[Tersoff (force field)] SiGe [R-3m], +1% uniaxial strain along [0001]: cell volume per atom = 21 Å3/atom
[DFT (PBE)] BaCaZr2O6 [P4/mmm]: cell volume per atom = 15 Å3/atom
[DFT (r2SCAN)] NaCl-type SrTe, +1% axial strain in the [111] direction: cell volume per atom = 38 Å3/atom
[DFT (r2SCAN)] Al8P3As5 [P2]: cell volume per atom = 22 Å3/atom
[DFT (PBE)] TiNbCo4Al2 [P-4m2], -1% biaxial strain in the (001) plane: cell volume per atom = 13 Å3/atom
[PBE+D3(BJ)] WReSe4 [P-6m2], under 3 GPa: cell volume per atom = 19 Å3/atom
[revPBE+D3] Zn3SSeTe [P3m1]: cell volume per atom = 23 Å3/atom
[PBE+D3(BJ)] Al4P2BiSb [Pmm2]: cell volume per atom = 25 Å3/atom
[DFT (PBEsol)] tetragonal perovskite BaTiO3, under biaxial strain of +2% in the (110) plane: cell volume per atom = 13 Å3/atom [lab value: unstrained BaTiO3 (P4mm): volume 12.86 Å³/atom (diffraction)]
[SevenNet-0 (machine-learned potential)] ZrSiO4 [F-43m]: cell volume per atom = 24 Å3/atom [lab value: ZrSiO4 (I41/amd): volume 10.94 Å³/atom (diffraction)]
[DFT (r2SCAN)] PbSrSn2O6 [P4/mmm]: cell volume per atom = 13 Å3/atom
[PET-MAD-S 1.6 (machine-learned potential)] Ga3AlN3As [P3m1]: cell volume per atom = 14 Å3/atom